How well do first-principles methods describe LaCr2Al20 (Fd-3m)?

Volume. Calculations give 16.38 Å³/atom with r2SCAN. Experiment gives 16.74 Å³/atom (298 K, diffraction) and 16.75 Å³/atom (293 K, diffraction).